Computed values

crystal & symmetry & case & method & remark & result & expt. \\
\hline
Hf0.5Zr0.5O2 (polar orthorhombic Pca2₁) doped with Sc on 12.5% of the cation sublattice and charge-balanced by vacancies on 3.12% of O sites & - & (001) film at -2% biaxial strain, one quasi-random Hf14Zr14Sc4O62 cell & LDA & not checked against measurements; the polar phase is strongly distorted & lattice constant a 5.039 Å; lattice constant b 4.906 Å; lattice constant c 5.098 Å & - \\
wurtzite-type GaN with scandium substituted on 8.33% of the cation sites & - & (0001) film at +1% biaxial strain, one quasi-random Ga44Sc4N48 cell & r²SCAN+rVV10 & not checked against measurements & lattice constant a 3.237 Å; lattice constant c 5.156 Å & - \\
La,Sc-codoped polar orthorhombic (Pca2_1) Hf0.5Zr0.5O2 with La on 6.25% and Sc on 6.25% of the cation sites and compensating vacancies on 3.12% of the O sites & - & stress-free, one quasi-random Hf14Zr14La2Sc2O62 cell & r²SCAN & not checked against measurements; the polar phase is strongly distorted & lattice constant a 5.256 Å; lattice constant b 5.091 Å; lattice constant c 5.140 Å & - \\
wurtzite-type AlN with indium substituted on 16.7% of the cation sites & - & (0001) film at -1% biaxial strain, one quasi-random Al40In8N48 cell & r²SCAN+rVV10 & not checked against measurements & lattice constant a 3.140 Å; lattice constant c 5.130 Å & - \\
ZrO2 (polar orthorhombic Pca2₁) doped with In on 6.25% of the cation sublattice and charge-balanced by vacancies on 1.56% of O sites & - & (111) film at +2% biaxial strain, one quasi-random Zr30In2O63 cell & GGA-PBEsol & not checked against measurements & lattice constant a 5.309 Å; lattice constant b 5.100 Å; lattice constant c 5.111 Å & - \\
(Ca, Hf) co-doped layered hexagonal AlN with 8.33% Ca and 8.33% Hf on the cation sites, layers held flat & - & stress-free, one quasi-random Al40Ca4Hf4N48 cell & r²SCAN & not checked against measurements & lattice constant a 3.383 Å; lattice constant c 4.298 Å & - \\
perovskite-phase SrTiO3 with Ba occupying 4 of the Sr sites in 8 formula units & - & one quasi-random cell, (001) film at +1% biaxial strain, space group Ama2, pseudocubic axes a ≤ b & GGA-PBEsol & not checked against measurements; for one orientation of the dopants & lattice constant a 3.980 Å; lattice constant b 3.980 Å; lattice constant c 3.902 Å; volume per formula unit 61.82 Å³; mean bond angle at the anions that join octahedra 172.8 degrees & - \\
LuPdAl & #189 & - & GGA-PBEsol & the lattice has imaginary phonons at 295 K in one or more functionals & lattice constant a 7.0509 Å; lattice constant c 3.8782 Å & - \\
trimolybdenum silicide & #223 & - & r²SCAN & - & lattice constant a 4.890 Å & a = 4.893 Å (Cr3Si type, annealed) \\
(In, Cl) co-doped rutile TiO2 with 1 In replacing Ti and 1 Cl replacing O in 8 formula units & - & lowest arrangement found, stress-free, space group Cm, the ideal rutile cell's axes a ≤ b & GGA-PBEsol & not checked against measurements & lattice constant a 4.756 Å; lattice constant b 4.761 Å; lattice constant c 3.011 Å; volume per formula unit 33.99 Å³; largest deviation of a cell angle from 90° 4.6 degrees & - \\
anatase TiO2 supercell of 16 formula units containing 3 substitutional Sc (Ti site) and 1 interstitial Sc & - & lowest arrangement found, stress-free, space group P1, the ideal anatase cell's axes a ≤ b & LDA & not checked against measurements & lattice constant a 3.801 Å; lattice constant b 3.869 Å; lattice constant c 9.475 Å; volume per formula unit 34.83 Å³; largest deviation of a cell angle from 90° 0.1 degrees & - \\
Sr3In11 & #71 & axes a < b < c & r²SCAN & - & lattice constant a 4.910 Å; lattice constant b 11.294 Å; lattice constant c 14.395 Å & a = 4.926, b = 11.212, c = 14.247 Å (170 K, diffraction, on the paper's own axes) \\
wurtzite GaN co-doped with Mg (16.7% of cation sites) and Ti (16.7% of cation sites) & - & (0001) film at -2% biaxial strain, one quasi-random Ga32Mg8Ti8N48 cell & r²SCAN & not checked against measurements & lattice constant a 3.170 Å; lattice constant c 5.263 Å & - \\
rutile TiO2 with 2 La for Ti and 1 O vacancy in 8 formula units & - & lowest arrangement found, (001) film at +2% biaxial strain, space group P1, the ideal rutile cell's axes a ≤ b & r²SCAN+rVV10 & not checked against measurements; the rutile cell is partly reconstructed & lattice constant a 5.103 Å; lattice constant b 5.165 Å; lattice constant c 3.051 Å; volume per formula unit 39.17 Å³; largest deviation of a cell angle from 90° 11.9 degrees & - \\
wurtzite-type GaN with gadolinium substituted on 8.33% of the cation sites & - & (0001) film at -1% biaxial strain, one quasi-random Ga44Gd4N48 cell & r²SCAN & not checked against measurements & lattice constant a 3.210 Å; lattice constant c 5.265 Å & - \\
HfO2 (polar orthorhombic Pca2₁) doped with Er on 6.25% of the cation sublattice and charge-balanced by vacancies on 1.56% of O sites & - & (001) film at +2% biaxial strain, one quasi-random Hf30Er2O63 cell & r²SCAN+rVV10 & not checked against measurements & lattice constant a 5.349 Å; lattice constant b 5.132 Å; lattice constant c 5.013 Å & - \\
TiO2:Al,Ta (rutile, 1 Al_Ti + 1 Ta_Ti in 8 f.u.) & - & lowest arrangement found, (110) film clamped to the lattice of SnO2, space group Cm, the ideal rutile cell's axes a ≤ b & LDA & not checked against measurements; functionals give different space groups; for one orientation of the dopants & lattice constant a 4.567 Å; lattice constant b 4.567 Å; lattice constant c 3.192 Å; volume per formula unit 33.19 Å³; largest deviation of a cell angle from 90° 4.4 degrees & - \\
AlN, layered hexagonal, buckling suppressed by constraint, In dopant on 8.33% of cation sites & - & stress-free, one quasi-random Al44In4N48 cell & r²SCAN & not checked against measurements & lattice constant a 3.326 Å; lattice constant c 4.240 Å & - \\
Ti-doped layered hexagonal GaN with charge-compensating cation vacancies (Ti on 12.5%, vacancies on 4.17% of cation sites), layers held flat & - & stress-free, one quasi-random Ga40Ti6N48 cell & GGA-PBEsol & not checked against measurements & lattice constant a 3.328 Å; lattice constant c 4.620 Å & - \\
B3-type AlN with Lu at 16.7% cation-site occupancy & - & stress-free, one quasi-random Al40Lu8N48 cell & r²SCAN+rVV10 & not checked against measurements & lattice constant a 4.486 Å & - \\
rutile TiO2 with 1 Hf for Ti in 8 formula units & - & (110) film clamped to the lattice of MoO2, space group Cm, the ideal rutile cell's axes a ≤ b & LDA & not checked against measurements; for one orientation of the dopants & lattice constant a 4.740 Å; lattice constant b 4.740 Å; lattice constant c 2.758 Å; volume per formula unit 30.96 Å³; largest deviation of a cell angle from 90° 2.2 degrees & - \\
oxygen-deficient Al-doped rutile TiO2 (2 Ti-site Al and 1 O vacancy in 8 f.u.) & - & lowest arrangement found, (110) film clamped to the lattice of MoO2, space group P1, the ideal rutile cell's axes a ≤ b & LDA & not checked against measurements & lattice constant a 4.681 Å; lattice constant b 4.690 Å; lattice constant c 2.758 Å; volume per formula unit 30.27 Å³; largest deviation of a cell angle from 90° 1.4 degrees & - \\
perovskite-type SrTiO3 in which tantalum replaces 1 of the titanium atoms and nitrogen replaces 1 of the oxygen atoms in 4 formula units & - & lowest arrangement found, stress-free, space group P4, pseudocubic axes a ≤ b ≤ c & LDA & not checked against measurements & lattice constant a 3.856 Å; lattice constant b 3.856 Å; lattice constant c 3.953 Å; volume per formula unit 58.77 Å³; mean bond angle at the anions that join octahedra 169.0 degrees & - \\
wurtzite AlN co-doped with In (12.5% of cation sites) and Gd (12.5% of cation sites) & - & stress-free, one quasi-random Al36In6Gd6N48 cell & r²SCAN & not checked against measurements & lattice constant a 3.252 Å; lattice constant c 5.175 Å & - \\